Calculated properties

## AuOs2Y3 in P4/mmm
SG4 results
elastic constant C33: 155.7 GPa
elastic constant C44: 55.58 GPa
Poisson's ratio (Hill): 0.317
polycrystalline longitudinal sound velocity: 4.031 km/s
isotropic aggregate V_S: 2.087 km/s
θ_D from elastic constants: 255.7 K

## ordered Hf0.75Zr0.25O2 in P-4m2
HSE06 hybrid DFT results
calculated electronic band gap: 6.08 eV

## BaCr2O5 in Pmmn, +3% uniaxial strain parallel to [001]
r2SCAN meta-GGA results
calculated smallest direct gap: 1.008 eV

## NiTi in P31m
PET-OMat-S (machine-learned potential) results
V/N: 13.6 Å³ per atom
experiment: NiTi (P21/m): volume 13.73 Å³/atom (diffraction)

## β-SnS in Cmcm, +1.6% uniaxial strain along [010]
HSEsol results
energy at which optical absorption first reaches 10 per micrometre: 1.619 eV
reflectance (589 nm): 47.07 %
real refractive index (589 nm): 4.957
extinction coefficient k at 589 nm: 1.405
real refractive index (193 nm): 1.353
extinction coefficient k at 193 nm: 2.151
experiment: unstrained SnS (orthorhombic): refractive index 3.6 (single crystal, infrared, extrapolated to zero wavelength, excluding lattice and free-carrier parts, infrared reflection)

## CoMnNi2Pt2 in P2/m
PET-OMat-S (machine-learned potential) results
ΔH_f: -0.12 eV per atom

## LaCoZn3 in Pm-3m
r2SCAN meta-GGA results
net magnetization: 0.21 μB per atom

## AgI4Li2Na in I-4
r2SCAN meta-GGA results
energy per atom referenced to the I-42m atomic arrangement: -1.136 meV per atom